Crystal	Symmetry	Case	Method	Calculated direct band gap [eV]	observed
Cu2TaNbO6	R3	on the lattice of Na2TaNbO6	r2SCAN	1.181	-
rutile GeO2	P42/mnm	-	HSE06	3.531	band gap = 4.68 eV (rutile, 10 K, optical absorption)